Simulation summary

According to r²SCAN+rVV10, the (110) surface of YSc4O [Cmcm] has a specific surface energy of 1.32 J/m^2.
At the r²SCAN+U level, Zn2NiSeO6 [C2/c] shows a r2SCAN+U BTE phonon MFP at 50% thermal conductivity accumulation at room temperature of 124.5 nm and a four-phonon contribution to the total scattering rate of heat-carrying phonons at room temperature (BTE, r2SCAN+U) of 5.6 %.
At the r²SCAN+rVV10 level, the (10-11) surface of Ba6CoSc2Ta3O18 [R-3m] (no spin) shows a specific surface energy of 1.53 J/m^2.
As measured, CaAg2 (Imma) has a formation enthalpy of -72.31 kJ/mol (KHg2 type, solution calorimetry). According to r²SCAN+rVV10, CaAg2 [Imma] has an E_form of -0.26 eV/atom.